Computed values

Crystal	Symmetry	System	lab value	Theory	Result
Ga3Al2Sb5	Imm2, orthorhombic	-	Al0.4Ga0.6Sb (alloy, F-43m): band gap = 1.16 eV (300 K, cast ingot, p-type 8.6e17 to 2.8e18 cm-3, optical)	HSE06 hybrid DFT	computed Eg 1.26 eV
LaTiN2	R-3m, rhombohedral	-	-	r2SCAN meta-GGA	ab-plane ρ × λ 12.68 10⁻¹⁶ Ω m²; bulk resistivity × MFP, c direction 12.32 10⁻¹⁶ Ω m²
PdSeO3	P21/m, monoclinic	(001) biaxial strain, ε = -1.6%	-	r2SCAN0	computed Eg (direct) 4.155 eV
GaAl3	Cmmm, orthorhombic	-	-	r2SCAN meta-GGA	λep 0.527; electronic MFP λe (T = 300 K) 15.90 nm
MgTiCu2Ga2	P-3m1	-	-	DFT (PBEsol)	ab-plane ρ × λ 14.12 10⁻¹⁶ Ω m²; bulk resistivity × MFP, c direction 13.28 10⁻¹⁶ Ω m²; νH 0.246; longitudinal wave velocity of the polycrystalline aggregate 5.243 km s⁻¹; vt (polycrystal) 3.041 km s⁻¹; θD from elastic constants 408.7 K
LuTiGe	P4/nmm, tetragonal	-	-	DFT-LDA	density of states within about 0.2 eV of the Fermi energy 0.884 states/eV per atom
IrAgCuAl	F-43m, cubic	-	-	PET-OMat-S (machine-learned potential)	lowest optical phonon frequency at Γ (imaginary shown as negative) 126.3 cm^-1
shcherbinaite (V2O5)	-	-	volume = 12.65 Å³/atom (diffraction)	r2SCAN meta-GGA	average volume per atom 12.7 Å3/atom